DFT results

Experiment gives unstrained Sb (R-3m) a volume of 30.14 Å³/atom (diffraction). With DFT-LDA, we obtain for rhombohedral Sb (space group R3̄m, no. 166) (-1% biaxial strain parallel to (112̄0)) an average volume per atom of 29.3 Å3/atom.

With r2SCAN meta-GGA, we obtain for LaPdSi (space group P6₃/mmc, no. 194) an average volume per atom of 22.5 Å3/atom.

With vdW-DF-C09, we obtain for NiCu2Pt (space group P4/mmm) an average volume per atom of 12.1 Å3/atom.

Calculations on TiSiC₂ (space group P4̄m2, no. 115) (under 4.5 GPa pressure) with DFT (PBEsol) yield an average volume per atom of 11.4 Å3/atom.

Calculations on Al₂B₂AsBi₃ (space group C2, no. 5) with HSE06 hybrid DFT yield an average volume per atom of 23.4 Å3/atom.

With r2SCAN meta-GGA, we obtain for Ga₂Te₃ (space group P2₁/m, no. 11) an average volume per atom of 31.9 Å3/atom.

Calculations on Cs2PdTe2 (space group Immm) with WC yield an average volume per atom of 37.0 Å3/atom.

With DFT (PBEsol), we obtain for MgHg3SSe2Te (space group Cm) (+1.2% biaxial strain in the (100) plane) an average volume per atom of 28.9 Å3/atom.

With r2SCAN meta-GGA, we obtain for Ge₆S₂Se₃Te (space group P2/m, no. 10) an average volume per atom of 22.0 Å3/atom.

With DFT (PBEsol), we obtain for In5GaAl2O12 (space group P1) an average volume per atom of 11.5 Å3/atom.

With PET-OMat-S (machine-learned potential), we obtain for HfTiZnCu (space group P4mm) an average volume per atom of 16.4 Å3/atom.

Calculations on HfZr2S6 (space group R-3) with rVV10 yield an average volume per atom of 23.0 Å3/atom.

Calculations on RhPt (space group Pmmn, no. 59) with PET-OMAD-S (machine-learned potential) yield an average volume per atom of 14.2 Å3/atom.

Calculations on Ca₂AsPS₆ (space group R3, no. 146) (+0.5% biaxial strain parallel to (0001)) with r²SCAN+D3(BJ) yield an average volume per atom of 24.3 Å3/atom.

With PET-OMAD-S (machine-learned potential), we obtain for Rb2SnHg2Te4 (space group C2/m) an average volume per atom of 35.0 Å3/atom.

With r2SCAN meta-GGA, we obtain for HgZn₃S₃Te (space group R3m, no. 160) (uniaxial strain ε = -0.8% along [11̄00]) an average volume per atom of 22.9 Å3/atom.